First-principles data

compound  space group  system  theory  result  observed
β-K2SO4  -  -  HSE06  mean atomic volume 16 Å3/atom  volume 15.17 Å³/atom (15 K, diffraction)
HfZrP  Pnma, #62  -  r2SCAN  magnetization M 0.0 μB per atom  -
Nb3SnH  Ama2, #40  (1 3 1)-oriented surface  r2SCAN  specific surface energy 2.0 J m⁻²  -
Cu2CdGeTe4  I-42m  -  r2SCAN  mean atomic volume 29 Å3/atom  -